DFT results

TaWMo<sub>4</sub> (Cmmm) ((010) in-plane biaxial strain of -3%) was studied in hybrid DFT (HSE06), where its volume equals 15.2 Å³ per atom.
ordered Hf<sub>0.5</sub>Ti<sub>0.5</sub>GeC<sub>2</sub> (P3m1) was studied in AM05, where its hole mass (harmonic mean over directions) equals 1.410 m_e.
PdPbF<sub>6</sub> (R-3m) was studied in DFT (r2SCAN) (remark: doubtful), where its hole mass (harmonic mean over directions) equals 2.331 m_e.
Within r²SCAN+rVV10, ordered MoS<sub>0.5</sub>Te<sub>1.5</sub> (P-3m1) ((0001) in-plane biaxial strain of -1%) (remark: without LO-TO splitting) is found to have a highest zone-center phonon of 404 cm⁻¹.
Within DFT (PBEsol), In<sub>3</sub>B<sub>4</sub>P<sub>6</sub>As (R3m) is found to have a volume of 17.0 Å³ per atom.
ordered SrZr<sub>0.5</sub>Ti<sub>0.5</sub>O<sub>3</sub> (C2/m) ((001) in-plane biaxial strain of +1.6%) was studied in DFT (r2SCAN), where its static dielectric constant equals 118.4.
NaLi<sub>2</sub>Sb (R3m) was studied in DFT (PBEsol), where its volume equals 24.5 Å³ per atom.
Fe3Co4Ge (P4/mmm) (at 4 GPa) was studied in DFT (PBEsol), where its volume equals 10.9 Å³ per atom.
MgYPd<sub>2</sub> (Fm-3m) was studied in DFT (r2SCAN), where its formation energy equals -0.81 eV per atom.
Experiment gives ZnHOF (Pnma) a volume of 9.38 Å³/atom (diffraction). Within DFT (r2SCAN), ZnHOF (Cm) is found to have a volume of 10.1 Å³ per atom.
SbTeS (C2/m) was studied in DFT (LDA), where its calculated band gap equals 0.28 eV.
Within MACE-MPA-0 (machine-learned potential), SrAlB<sub>2</sub>O<sub>6</sub> (R-3) is found to have a shear modulus (Hill average) of 36.95 GPa, a Young's modulus (Hill average) of 98.34 GPa, an elastic constant C11 of 206.6 GPa, an elastic constant C12 of 80.40 GPa, an elastic constant C13 of 62.82 GPa and an elastic constant C33 of 104.8 GPa.
Measurements on PtTe2 (P-3m1) find a volume of 24.43 Å³/atom (diffraction). PtTe2 (Pnnm) was studied in optPBE-vdW, where its volume equals 27.0 Å³ per atom.
orthorhombic Ba3PbSbSe2Br (Immm, no. 71) was studied in r²SCAN+rVV10 (remark: doubtful: it includes the strain energy of another functional's geometry), where its formation energy equals -1.71 eV per atom.
When unstrained Li2O (Fm-3m) is measured, the static permittivity is 6 (at 7-15 GHz, before irradiation, microwave cavity perturbation). Li<sub>2</sub>O (P4<sub>2</sub>/mnm) ((110) in-plane biaxial strain of -3.6%) was studied in DFT (r2SCAN), where its static dielectric constant equals 6.9.
Within DFT (r2SCAN), Mg<sub>2</sub>Sc<sub>3</sub>AlO<sub>8</sub> (R-3m) is found to have a formation energy of -3.45 eV per atom.
Within DFT (PBEsol), CaCu<sub>2</sub>Ag<sub>2</sub> (I4/mmm) (remark: without LO-TO splitting) is found to have a highest zone-center phonon of 255 cm⁻¹.
Zr<sub>5</sub>Cr (Cmmm) was studied in AM05 (remark: doubtful: it includes the strain energy of another functional's geometry), where its formation energy equals 0.17 eV per atom.
ScAuSe<sub>2</sub> (R3m) was studied in optB88-vdW, where its formation energy equals -0.99 eV per atom.
BiSbSe<sub>2</sub>Te (Cm) was studied in r²SCAN+D3(BJ), where its volume equals 29.9 Å³ per atom.
GaAl<sub>2</sub>As<sub>2</sub>Sb (Imm2) (+3.6% biaxial strain in (010), no Poisson relaxation) was studied in ωB97X, where its calculated band gap equals 5.25 eV.
Within DFT (PBEsol), ScZnRhO<sub>4</sub> (Imma) ((100) in-plane biaxial strain of +0.75%) (remark: doubtful) is found to have a mean electronic relative permittivity of 6.197 and a long-wavelength refractive index (mean over directions) of 2.489.
Within MACE-MPA-0 (machine-learned potential), Ti<sub>3</sub>CuAl<sub>2</sub> (P4/mmm) is found to have a volume of 15.6 Å³ per atom.
As measured, NaNbO3 (R-3) has a volume of 12.83 Å³/atom (diffraction). ilmenite-type NaNbO3 (R-3) was studied in SevenNet-l3i5 (machine-learned potential), where its volume equals 13.5 Å³ per atom.
Within TPSS, CaCdGe (P4/nmm) is found to have a calculated band gap of 0.00 eV.
Within LAK, Mn5Fe (P-62m) (+2.25% shear strain between [11-20] and [1-100]) is found to have a density of states within about 0.2 eV of the Fermi level of 1.180 states/eV per atom.
Within PET-OMAD-S (machine-learned potential), ZrCuIn (P6<sub>3</sub>/mmc) is found to have a bulk modulus of 111 GPa.
Within HSE12s, SrHg<sub>2</sub>In<sub>2</sub> (I4/mmm) is found to have a density of states within about 0.2 eV of the Fermi level of 0.302 states/eV per atom.
zinc blende MgSe (F-43m) ((110) in-plane biaxial strain of -1.5%) was studied in MS1, where its volume equals 26.1 Å³ per atom.
Within DFT (r2SCAN), Sr<sub>2</sub>PdPtPb<sub>6</sub> (Amm2) is found to have a density of 9.739 g/cm³, a mean distance to the nearest neighbour of 2.906 Å, a lattice constant a of 7.106 Å, a lattice constant b of 7.085 Å, a lattice constant c of 11.65 Å and a mean distance from the Pb site to its first shell of neighbours of 2.749 Å.
Mo<sub>2</sub>Ti<sub>3</sub>Mn (R-3m) was studied in AM05, where its volume equals 14.7 Å³ per atom.
Within DFT (PBEsol), KY<sub>2</sub>FeO<sub>6</sub> (R-3) (remark: without LO-TO splitting) is found to have a highest zone-center phonon of 683 cm⁻¹.